First-principles data

β-Ga2O3 (space group C2/m), +2.4% biaxial strain in the (100) plane, other dimensions held | DFT (r2SCAN) (remark: without LO-TO splitting) | highest optical phonon frequency at Γ: 715 cm⁻¹ [experimental value: unstrained Ga2O3 (monoclinic beta, C2/m): highest zone-centre phonon 766.7 cm⁻¹ (single crystal, 300 K, Raman scattering)]
ordered Cd0.4Hg0.4Zn0.2Se (space group R3m, no. 160), (10-10) in-plane biaxial strain of -1.2% | r²SCAN0 | computed band-gap energy: 1.4 eV
SnHfS4 (space group I-4, no. 82) | r²SCAN+rVV10 (remark: doubtful: it includes the strain energy of another functional's geometry) | formation energy per atom: -1.0 eV/atom
CuKS (space group P-6m2, no. 187) | DFT (r2SCAN) | CBM effective mass: 0.19 m_e
SnCuIr2 (space group Fm-3m, no. 225) | hybrid DFT (HSE06) | C44: 122.7 GPa | Poisson's ratio (Hill): 0.334 | longitudinal wave speed cL in a polycrystal: 4.705 km s⁻¹ | polycrystalline shear wave velocity: 2.347 km s⁻¹ | Debye characteristic temperature from elastic data: 319.5 K
Ru2N (space group R-3m, no. 166), at a pressure of 8 GPa | DFT-LDA | electronic density of states near the Fermi level (within about 0.2 eV): 0.959 states/eV per atom | average Fermi velocity: 4.784 10⁵ m/s
Ru2VTiSi4 (space group P4/mmm, no. 123) | hybrid DFT (HSE06) (remark: without LO-TO splitting) | highest optical phonon frequency at Γ: 390 cm⁻¹
AgZr4 (space group I4/mmm, no. 139) | DFT (r2SCAN) | formation energy per atom: 0.0 eV/atom
ordered SrSn2Te2.5S0.5 (space group C2/m, no. 12) | DFT (r2SCAN) (remark: doubtful: the cells may differ in a second way, such as a distortion that only some of them made, so their differences needn't come from the stated change) | average high-frequency dielectric constant: 19.25
Au2CaSiSTe3 (space group Cm, no. 8) | DFT (r2SCAN) | formation energy per atom: -0.5 eV/atom
Ga2CuRh4Cr (space group P4/mmm, no. 123), at a pressure of 7.5 GPa | hybrid DFT (HSE06) | net magnetization: 0.0 Bohr magnetons per atom
AuPd4Hf (space group F-43m, no. 216) | hybrid DFT (HSE06) | electronic density of states near the Fermi level (within about 0.2 eV): 0.327 states/eV per atom | Voigt–Reuss–Hill shear modulus: 60.35 GPa | VRH Young's modulus: 162.6 GPa | C11: 245.4 GPa | C12: 142.7 GPa | C44: 67.22 GPa
ScLiTe2 (space group P-3m1, no. 164) | hybrid DFT (HSE06) | minimum optical phonon frequency ω_min at the Γ point (imaginary modes negative): 96.76 cm⁻¹
FeInB2O6 (space group R-3, no. 148) | hybrid DFT (HSE06) (remark: not the ground state) | computed band-gap energy: 3.6 eV
Ba4O3F2 (space group C2/m, no. 12) | DFT-LDA | computed band-gap energy: 2.8 eV
Ga2BP3 (space group P3m1, no. 156), (0001) in-plane biaxial strain of -0.75% | DFT (PBEsol) | volume per atom: 17 Å³ per atom
MgInAlSe3S (space group P1) | DFT (r2SCAN) | CBM effective mass: 0.25 m_e
AlGaBa (space group P4/nmm, no. 129) | hybrid DFT (HSE06) | volume per atom: 28 Å³ per atom
InY2RbS4 (space group P-6m2, no. 187), (11-20) in-plane biaxial strain of -2% | DFT (PBEsol) | E(ε) − E(0): 6.082 meV per atom | direction-averaged in-plane stress σip (positive for tension): -1.925 GPa
AlGaSrSe4 (space group P4/nbm, no. 125) | Hartree-Fock | bulk modulus K: 28 GPa
ordered ZnSe0.75Te0.25 (space group Pmm2, no. 25) | PET-OMat-S (machine-learned potential) | volume per atom: 25 Å³ per atom
SnInCu2Sb2 (space group R3m, no. 160), using the Au2InSnSb2 cell parameters | DFT (PBEsol) | electronic density of states near the Fermi level (within about 0.2 eV): 0.534 states/eV per atom
InVPF6 (space group P3, no. 143) | mBJ | net magnetization: 0.3 Bohr magnetons per atom
La4Hg3Zn (space group P4/mmm), at 8 GPa | r²SCAN+SOC | electronic density of states near the Fermi level (within about 0.2 eV): 0.871 states/eV per atom
ordered Cd0.2Zn0.8S0.2Te0.8 (space group I-4, no. 82), using the MgZn4STe4 cell parameters | HISS | computed minimum direct energy gap: 2.513 eV
Fe3MoSi2 (space group P4/mmm, no. 123), +0.8% [001] uniaxial strain | DFT (PBEsol) | volume per atom: 11 Å³ per atom
PdZr2 (space group C2/m, no. 12) | PET-OMat-S (machine-learned potential) | volume per atom: 20 Å³ per atom [experimental value: PdZr2 (I4/mmm): volume 19.87 Å³/atom (diffraction)]
InBr2I (space group P6_3/mmc, no. 194) | DFT (PBEsol) (remark: doubtful) | static dielectric constant: 13
ordered Zn0.5Cd0.5Se0.25Te0.75 (space group C2, no. 5) | Stillinger-Weber (force field) (remark: without LO-TO splitting) | highest optical phonon frequency at Γ: 298 cm⁻¹
Sn2Ta (space group I4/mcm, no. 140) | r²SCAN-L | volume per atom: 23 Å³ per atom [experimental value: Sn2Ta (Fddd): volume 22.04 Å³/atom (diffraction)]
CsInS2 (space group I-4m2) | SG4 (remark: without LO-TO splitting) | highest optical phonon frequency at Γ: 285 cm⁻¹
BaCaBiF (space group P4/nmm) | hybrid DFT (HSE06) | computed band-gap energy: 1.6 eV